| Formula | Symmetry | Case | Theory | Remark | Result | measured |
|---|---|---|---|---|---|---|
| cubic SrTiO3 | - | - | AM05 | without LO-TO splitting | highest zone-center phonon frequency 524 cm-1 | highest zone-centre phonon = 546.1 cm⁻¹ (cubic perovskite, single crystal, 300 K, FTIR reflectivity) |
| cubic SrB6 | Pm-3m | - | B3LYP | - | volume 11 Å³/atom | - |
| HfNiSn half-Heusler | - | - | DFT (LDA) | - | elastic constant C33 281 GPa; elastic constant C44 82.5 GPa; elastic constant C66 82.5 GPa | - |
| Ba4Cu3Ge20 clathrate | - | - | DFT (PBEsol) | - | volume 22 Å³/atom | volume = 22.53 Å³/atom (diffraction) |
| rocksalt CrN | Fm-3m | - | vdW-DF3-opt2 | the same as without the splitting, since it is a metal in vdW-DF3-opt2 | highest phonon at Γ with LO-TO splitting 547 cm⁻¹ | - |
| KH3Se2O6 | Pbcn | - | r2SCANh | - | volume 13 Å³/atom | - |
| rocksalt RbI | - | - | r2SCAN0 | of the electrons alone, at long wavelengths | refractive index 1.60; birefringence 0.000 | refractive index = 1.6474 (at 589.3 nm) |
| InSb2Se4Br | C2/m | - | rev-vdW-DF2 | - | calculated least direct gap 1.03 eV | band gap = 1.35 eV (UV-vis diffuse reflectance) |
| tetragonal Mn2Sb | - | - | rVV10 | - | spin moment of Mn 3.16 μB | ordered moment = 3.9 μB (Cu2Sb type, for Mn, Mn2 site, antiparallel to Mn1) |
| ferroelectric LiNbO3 | - | - | DFT (PBEsol) | - | bulk modulus 113 GPa | bulk modulus = 112 GPa |
| tetragonal KAg2PS4 | I-42m | - | vdW-DF3-opt2 | - | lattice constant a 6.617 Å; lattice constant c 8.096 Å | a = 6.647, c = 8.169 Å (diffraction) |
| orthorhombic FeSiO3 | Pbca | - | r2SCAN0 | - | calculated least direct gap 4.32 eV | - |
| CdMoTeO6 | P-421m | - | PBE+U | - | volume 15 Å³/atom | volume = 14.07 Å³/atom (293 K, diffraction) |
| double perovskite Sr2AlNbO6 | - | - | r2SCANh | - | calculated least direct gap 4.37 eV | - |
| LiH | Fm-3m | - | r2SCANh | - | Debye temperature 1197 K | Debye temperature = 936 K (0 to 298 K, calorimetric, average over temperature range) |
| marcasite-type RuAs2 | Pnnm | - | MS2 | - | calculated band gap 0.6 eV | optical gap = 0.8 eV (powder, 295 K, approximate, diffuse reflectance) |
| lawrencite (FeCl2) | R-3m | - | HSE06+D3 | D3 may have made this false | volume 21 Å³/atom | volume = 21.91 Å³/atom (diffraction) |
| γ-CuBr | - | - | DFT (r2SCAN) | - | elastic constant C33 58.3 GPa; elastic constant C44 18.7 GPa; elastic constant C66 18.7 GPa | C44 = 14.7 GPa |
| rocksalt EuSe | Fm-3m | - | BLYP | the same as its TO mode, since it is a metal in this method | LO phonon at Γ 114 cm⁻¹ | zone-centre LO phonon = 176 cm⁻¹ (cubic, 4.2 K, Raman scattering) |
| zincblende AgI | - | - | HSE06, corrected for spin-orbit coupling | - | calculated least direct gap 2.23 eV | band gap = 2.82 eV (sphalerite, 300 K, direct) |
| zircon-type LuVO4 | - | r²SCAN-relaxed geometry | PBE0 | - | calculated least direct gap 5.24 eV | band gap = 3.8 eV (single crystal) |
| TlTiO(PO4) | Pna21 | - | PBE0 | - | electronic permittivity 3.84 | - |
| calcite-type GaBO3 | R-3c | - | hybrid DFT (HSE06) | - | formation energy -2.2 eV/atom | - |
| monazite SmPO4 | - | geometry optimized at the r²SCAN+rVV10 level | DFT (r2SCAN) | - | electronic permittivity 3.32 | - |
| ε-FeSi | P213 | - | PBE+D3 | - | elastic constant C33 427 GPa; elastic constant C44 168 GPa; elastic constant C66 168 GPa | C44 = 125.2 GPa (single crystal, 300 K) |
| Be3Al2Si6O18 beryl | - | - | hybrid DFT (HSE06) | - | volume 12 Å³/atom | volume = 11.64 Å³/atom (diffraction) |
| orthorhombic Cs2Hg3S4 | Ibam | geometry optimized at the r²SCAN+rVV10 level | CAM-B3LYP | - | calculated least direct gap 5.64 eV | optical gap = 2.8 eV (roughly, at an unstated temperature) |
| Ni3S2 | R32 | - | revTPSS | - | net magnetic moment 0.0 μB/atom | - |
| FeB-type HfSi | Pnma | - | revTPSS | - | formation energy -1.0 eV/atom | formation enthalpy = -0.737 eV/atom (298 K, listed as formation energy) |
| tetragonal Heusler Rh2FeSn | - | - | AM05 | - | formation energy -0.3 eV/atom | - |
| orthorhombic Cs2CuCl4 | Pnma | - | BEEF-vdW | in its own antiferromagnetic order | net magnetic moment 0.0 μB/atom | Cs2CuCl4 (tetragonal layered, I4/mmm): saturation moment per atom = 0.1557 μB (in the basal plane, 2 K, SQUID magnetization) |
| cubic CaB6 | Pm-3m | - | r2SCAN+D3 | - | volume 10 Å³/atom | volume = 10.21 Å³/atom (diffraction) |